First-principles data

* Ge2SSe (R-3m): LDA Hill shear modulus 53.58 GPa, Young's modulus E in the Hill approximation 129.6 GPa, C11 141.7 GPa, C12 31.07 GPa, C13 50.55 GPa, C33 119.7 GPa
* 2H-SiC (P63mc), started as wurtzite: PET-OMAD-S (machine-learned potential) Hill shear modulus 186.2 GPa, Young's modulus E in the Hill approximation 432.3 GPa, C11 490.2 GPa, C12 112.8 GPa, C13 39.13 GPa, C33 551.2 GPa; vs observed: SiC (phase not stated): shear modulus = 168.3 GPa (298 K, sample density 3.128 g/cm3), Young's modulus = 400 GPa (whisker)
* wurtzite ZnTe (P63mc): PET-MAD-S 1.6 (machine-learned potential) Hill shear modulus 24.05 GPa, Young's modulus E in the Hill approximation 61.63 GPa, C11 81.39 GPa, C12 33.20 GPa, C13 24.53 GPa, C33 95.07 GPa; vs observed: ZnTe (F-43m): shear modulus = 23.4 GPa, Young's modulus = 60 GPa (polycrystal, 298 K)
* Zn3HgSe4 (Pm): PET-OMat-S+D3(BJ) (machine-learned potential) Hill shear modulus 21.82 GPa, Young's modulus E in the Hill approximation 58.16 GPa
* CuPt-type PtAg: PET-OMat-S (machine-learned potential) Hill shear modulus 55.62 GPa, Young's modulus E in the Hill approximation 149.4 GPa, ΔE relative to P63/mmc -5.95 meV atom⁻¹, VRH Poisson's ratio 0.343, polycrystalline longitudinal elastic wave velocity vl 3.896 km s⁻¹, vt (polycrystal) 1.904 km s⁻¹
* BaSrHgSb2 (P3m1): PET-OMAD-S (machine-learned potential) Hill shear modulus 15.16 GPa, Young's modulus E in the Hill approximation 39.59 GPa, C11 59.30 GPa, C12 32.16 GPa, C13 19.03 GPa, C33 50.42 GPa
* Ta3SbN4O4 (Cm): PET-OMat-S (machine-learned potential) Hill shear modulus 71.93 GPa, Young's modulus E in the Hill approximation 193.6 GPa, VRH Poisson's ratio 0.346, polycrystalline longitudinal elastic wave velocity vl 6.228 km s⁻¹, vt (polycrystal) 3.025 km s⁻¹, elastic Debye temperature θD 421.8 K
* Ca2Cd2AlAs (P-6): PET-OMat-S (machine-learned potential) Hill shear modulus 24.75 GPa, Young's modulus E in the Hill approximation 62.71 GPa, C11 72.63 GPa, C12 28.09 GPa, C13 33.53 GPa, C33 67.82 GPa
* ZnCl2 (R-3m): rev-vdW-DF2 Hill shear modulus 12.98 GPa, Young's modulus E in the Hill approximation 33.56 GPa, C11 76.62 GPa, C12 30.25 GPa, C13 9.74 GPa
* Ti3Mo3C2O4 (P-3m1): PBEsol Hill shear modulus 140.6 GPa, Young's modulus E in the Hill approximation 359.5 GPa, C11 459.2 GPa, C12 146.2 GPa, C13 177.9 GPa, C33 514.7 GPa
* wurtzite InP (P63mc): GFN1-xTB (tight binding) Hill shear modulus 25.42 GPa, Young's modulus E in the Hill approximation 67.80 GPa, C11 103.3 GPa, C12 52.23 GPa, C13 43.31 GPa, C33 127.0 GPa; vs observed: InP (F-43m): shear modulus = 33 GPa; InP (zincblende, F-43m): Young's modulus = 92 GPa (single crystal, 300 K, any direction within (111) plane, derived from measured elastic constants, ultrasound velocity)
* cubic perovskite SrTiO3: PET-OMat-S (machine-learned potential) Hill shear modulus 107.5 GPa, Young's modulus E in the Hill approximation 266.0 GPa, C11 311.6 GPa, C12 97.50 GPa, C44 107.8 GPa, VRH Poisson's ratio 0.237; vs observed: shear modulus = 116.8 GPa, Young's modulus = 285 GPa, C11 = 318.1 GPa (single crystal, 293 K, ultrasonic), C12 = 100.64 GPa (cubic, single crystal, 298 K), C44 = 121.5 GPa (cubic, single crystal, 298 K, adiabatic), Poisson's ratio = 0.237
* InGa2As3 (I-4m2): LDA (remark: doubtful) Hill shear modulus 36.28 GPa, Young's modulus E in the Hill approximation 91.93 GPa, C11 119.7 GPa, C12 29.11 GPa, C13 48.21 GPa, C33 100.9 GPa
* HgCdS2 (P3m1): rev-vdW-DF2 Hill shear modulus 13.91 GPa, Young's modulus E in the Hill approximation 38.47 GPa, C11 74.29 GPa, C12 48.16 GPa, C13 39.65 GPa, C33 87.02 GPa
* MgAl2ZrO6 (P4/mmm): MACE-MPA-0 (machine-learned potential) Hill shear modulus 122.7 GPa, Young's modulus E in the Hill approximation 303.5 GPa, C11 359.1 GPa, C12 98.16 GPa, C13 110.6 GPa, C33 372.2 GPa
* Sr2InTaO6 (P4/mmm): MACE-MPA-0 (machine-learned potential) Hill shear modulus 73.89 GPa, Young's modulus E in the Hill approximation 189.9 GPa, C11 296.3 GPa, C12 80.97 GPa, C13 78.22 GPa, C33 259.4 GPa
* ScN (F-43m), at the lattice parameters of InN: PBEsol Hill shear modulus 47.95 GPa, Young's modulus E in the Hill approximation 124.9 GPa, C11 143.7 GPa, C12 86.65 GPa, C44 67.90 GPa
* TiNbRu2 (Fm-3m): MACE-MPA-0 (machine-learned potential) Hill shear modulus 47.90 GPa, Young's modulus E in the Hill approximation 133.2 GPa, C11 254.5 GPa, C12 175.6 GPa, C44 54.50 GPa, VRH Poisson's ratio 0.390
* Ti4Nb2CN5 (P-3m1): MACE-MPA-0 (machine-learned potential) Hill shear modulus 181.6 GPa, Young's modulus E in the Hill approximation 449.2 GPa, C11 585.0 GPa, C12 166.0 GPa, C13 145.1 GPa, C33 492.0 GPa
* Al4PAs2Sb (Cm): PET-OMAD-S (machine-learned potential) Hill shear modulus 33.92 GPa, Young's modulus E in the Hill approximation 86.73 GPa, VRH Poisson's ratio 0.278, Vickers hardness HV from an empirical formula 5.123 GPa, polycrystalline longitudinal elastic wave velocity vl 5.535 km s⁻¹, vt (polycrystal) 3.068 km s⁻¹
* Mg3CdZn2S6 (P3m1): MACE-MPA-0+D3(BJ) (machine-learned potential) Hill shear modulus 19.27 GPa, Young's modulus E in the Hill approximation 52.59 GPa, C11 98.76 GPa, C12 50.83 GPa, C13 43.71 GPa, C33 108.2 GPa
* antifluorite Mg2Ge (Fm-3m): PBEsol Hill shear modulus 43.36 GPa, Young's modulus E in the Hill approximation 102.2 GPa, C11 112.3 GPa, C12 23.24 GPa, C44 42.58 GPa, VRH Poisson's ratio 0.178; vs observed: shear modulus = 46.8 GPa (Voigt average from measured stiffnesses), C11 = 117.9 GPa, C12 = 23 GPa (single crystal, 298 K, adiabatic), C44 = 46.5 GPa (sound velocities)
* In2AlP2As (I-4m2): PBEsol Hill shear modulus 33.41 GPa, Young's modulus E in the Hill approximation 86.29 GPa, C11 122.4 GPa, C12 32.46 GPa, C13 54.04 GPa
* Pb3SSe2 (Immm): LDA Hill shear modulus 34.67 GPa, Young's modulus E in the Hill approximation 87.43 GPa, VRH Poisson's ratio 0.261, polycrystalline longitudinal elastic wave velocity vl 3.535 km s⁻¹, vt (polycrystal) 2.010 km s⁻¹, elastic Debye temperature θD 224.1 K
* In3GaTeSe3 (P3m1): PBE+D3(BJ) Hill shear modulus 14.26 GPa, Young's modulus E in the Hill approximation 36.20 GPa, C11 60.57 GPa, C12 17.73 GPa, C13 12.31 GPa, C33 37.66 GPa
* MgHg5S3Se3 (Pm): MACE-MPA-0 (machine-learned potential) Hill shear modulus 14.16 GPa, Young's modulus E in the Hill approximation 38.35 GPa, VRH Poisson's ratio 0.354, polycrystalline longitudinal elastic wave velocity vl 3.071 km s⁻¹, vt (polycrystal) 1.461 km s⁻¹, elastic Debye temperature θD 160.4 K
* HfCo2Cu (P3m1): MACE-MPA-0 (machine-learned potential) Hill shear modulus 22.78 GPa, Young's modulus E in the Hill approximation 64.06 GPa, C11 133.5 GPa, C12 109.2 GPa, C13 84.55 GPa, C33 206.8 GPa
* HfGeSi2O8 (Pm): MACE-MPA-0 (machine-learned potential) Hill shear modulus 146.6 GPa, Young's modulus E in the Hill approximation 365.0 GPa
* AgCdN (P-6m2): SevenNet-l3i5 (machine-learned potential) Hill shear modulus 19.35 GPa, Young's modulus E in the Hill approximation 53.46 GPa, C11 94.06 GPa, C12 63.73 GPa, C13 46.21 GPa, C33 198.4 GPa
* Ga3As2Sb (I-4m2): LDA Hill shear modulus 40.22 GPa, Young's modulus E in the Hill approximation 100.2 GPa, C11 126.2 GPa, C12 24.88 GPa, C13 46.68 GPa, C33 102.6 GPa
* MgY2S4 (P-6m2): PET-OMat-S (machine-learned potential) Hill shear modulus 8.69 GPa, Young's modulus E in the Hill approximation 24.70 GPa, C11 58.52 GPa, C12 48.62 GPa, C13 36.86 GPa, C33 116.6 GPa
* Fe7Pt4Ni3 (Pm): EAM (force field) Hill shear modulus 42.54 GPa, Young's modulus E in the Hill approximation 117.8 GPa, VRH Poisson's ratio 0.385, polycrystalline longitudinal elastic wave velocity vl 4.125 km s⁻¹, vt (polycrystal) 1.784 km s⁻¹, elastic Debye temperature θD 262.4 K